{"compound": "orthorhombic BeF4Na2", "space_group": "Pnma", "method": "r2SCAN", "electronic permittivity": 1.80}
{"compound": "orthorhombic GaS", "space_group": "Pnnm", "method": "HSE06", "volume [Å³ per atom]": 23.2, "experiment": "GaS (P63/mmc): volume 21.57 Å³/atom (diffraction)"}